Calculated properties

When orthorhombic ZnGeN2 in Pna21 is calculated with MS2, the energy of formation is -0.2 eV per atom.
We ran SCAN on ErCl3 in C2/m and found that its energy of formation is -2.6 eV per atom. As measured, it has a formation enthalpy of -231.8 kcal/mol (298 K, solution calorimetry).
When Cu3PS4 in Pmn21 is calculated with MS2, the energy of formation is -0.2 eV per atom.
When A15 AuNb3 is calculated with r2SCAN+D4, the energy of formation is -0.1 eV per atom.
When orthorhombic silicon(IV) sulfide in Ibam is calculated with vdW-DF3-opt2, the energy of formation is -0.7 eV per atom. In the lab, it shows a formation enthalpy of -250.6 kJ/mol (298 K).
When dicalcium ferrite in Pnma is calculated with DFT (PBEsol), the energy of formation is -2.1 eV per atom. Experiment gives it a formation enthalpy of -2140 kJ/mol (298 K, thermochemical tables).
When antifluorite dimagnesium stannide is calculated with rev-vdW-DF2, the energy of formation is -0.2 eV per atom. Experimentally, it has a formation enthalpy of -78 kJ/mol (calcium fluoride structure).
When RbFeMo2O8 in P-3m1 is calculated with r2SCAN0, the energy of formation is -2.1 eV per atom.